DFT results

crystal & space group & system & method & remark & result & observed \\
\hline
monoclinic MnFeCo3PtNi2 & P2/m & ε_biax = +2.4% in the (001) plane & r2SCAN meta-GGA & - & net moment 1.73 μB per atom & - \\
triclinic HfPtTe4 & P1 & - & r²SCAN+D3(BJ) & - & density 8.432 g/cm³; mean distance to the nearest neighbour 2.725 Å; lattice constant a 7.634 Å; lattice constant b 7.776 Å; lattice constant c 12.42 Å; mean distance from the Te site to its 3 nearest neighbours 2.797 Å & - \\
H-phase Ti2AlN & - & - & HSE06 hybrid DFT & - & density of states within about 0.2 eV of the Fermi level 0.359 states/eV per atom & - \\
zinc blende AlN & - & at 3 gigapascals & vdW-DF-cx & doubtful & hole mass (harmonic mean over directions) 0.674 m_e & - \\
CBr2Se4 & Pna21 & at 1.5 GPa & TASK & - & theoretical band gap 1.92 eV & - \\
hexagonal Sc3RuIr2Al3 & P-62m & -1.2% uniaxial strain parallel to [0001] & BLYP & - & theoretical band gap 0.00 eV & - \\
C2I4O2Pt2 & C2/c & at 4 GPa & HSE06+D3(BJ) & - & mean electron mass 0.81 electron masses & - \\
Ag4Au4Al & Cm & +1% biaxial strain in the (001) plane & r2SCAN meta-GGA & - & lattice constant a 12.27 Å; lattice constant b 4.187 Å; lattice constant c 8.595 Å; density 13.38 g/cm³; mean distance to the nearest neighbour 2.796 Å; shortest distance from Ag to its first shell of neighbours 2.782 Å & - \\
MgHg3S4 & R3m & +2.4% biaxial strain in the (0001) plane & M06-SX & - & theoretical band gap 1.03 eV & - \\
orthorhombic LaZnGa2 & Cmcm & - & MACE-MPA-0 (machine-learned potential) & - & energy of formation -0.50 eV per atom & - \\
CoNiInSb & Pmma & -3% biaxial strain in the (100) plane & MACE-MPA-0 (machine-learned potential) & - & energy relative to the unstrained cell 14.08 meV/atom; mean in-plane stress, positive in tension -4.168 GPa & - \\
orthorhombic Mg4Ce2PtCu & Amm2 & - & GGA-PBEsol & - & volume 21.7 Å³ per atom & - \\
triclinic C6H11NSe5 & P1 & - & r²SCAN+D3(BJ) & - & density 2.791 g/cm³; mean distance to the nearest neighbour 1.268 Å; lattice constant a 6.349 Å; lattice constant b 6.789 Å; lattice constant c 7.423 Å; mean distance from the Se site to its first shell of neighbours 1.620 Å & - \\
CdHg2Zn2S5 & R3m & at 4 GPa & HSE06 hybrid DFT & - & theoretical smallest direct gap 1.347 eV; hole mass (harmonic mean over directions) 0.387 m_e & - \\
tetragonal Hf2FePdP2 & P-4m2 & - & GGA-PBEsol & - & volume 16.1 Å³ per atom & - \\
monoclinic BaCaV2O7 & C2 & - & r²SCAN+D3(BJ)-ATM & - & volume 16.1 Å³ per atom & - \\
tetragonal BaLi2GeS4 & P-421m & - & PET-OMat-S (machine-learned potential) & - & volume 24.8 Å³ per atom & - \\
tetragonal SrZnTi2N4 & P4mm & - & RPA@r²SCAN & - & energy of formation -0.98 eV per atom & - \\
Ruddlesden-Popper Sr2TiO4 & I4/mmm & +4.5% uniaxial strain along [110], other dimensions held & GLLB-SC & doubtful & mean electron mass 0.83 electron masses & - \\
rhombohedral ordered ScAs0.5Sb0.5 & R-3m & - & revTPSS & - & density of states within about 0.2 eV of the Fermi level 0.184 states/eV per atom; mean Fermi velocity 6.648 10⁵ m/s & - \\
C6H6N2OS2 & P21 & at 0.5 GPa & rVV10 & - & volume 10.9 Å³ per atom & C6H6N2OS2 (P21) at ambient pressure: volume 11.79 Å³/atom (203 K, diffraction) \\
tetragonal Pb2GeO4 & I4/mmm & - & DD-RSH-CAM & - & theoretical smallest direct gap 3.654 eV; median energy of the optical transitions 7.437 eV & - \\
tetragonal Pb2SnZnTe4 & P4/mmm & at 2 gigapascals & GGA-PBEsol & - & density of states within about 0.2 eV of the Fermi level 0.224 states/eV per atom & - \\
hexagonal LaAgSb & P63/mmc & in the unit cell of LaCuSb & GGA-PBEsol & - & density of states within about 0.4 eV of the Fermi level 0.218 states/eV per atom & - \\